Computed values

Crystal, Symmetry, System, measured, Functional, Remark, Result
demicheleite-(Cl) (bismuth thiochloride), -, -, band gap 1.9 eV (powder), r2SCAN+D3(BJ), -, calculated widest gap near the Fermi level 2.164 eV; calculated gap between filled and empty levels 2.164 eV
ordered In₀.₅Ga₀.₅N, I4̄2d, "cadmium substituting for gallium (Cd_Ga), sublattice concentration 1/8", -, GGA-PBEsol, doubtful, net spin moment of the cell 0.403 μB; largest spin moment on one atom 0.061 μB
Sb₂TeS₂, -, ultrathin sheet, -, LDA, -, electron affinity 4.69 eV
BaSrTa2O6, P4/mmm, "F substituting for O (site 1 of 3), 1 in 24", -, r2SCAN+D3(BJ), -, density of states within about 0.4 eV of the Fermi level 0.260 states/eV per atom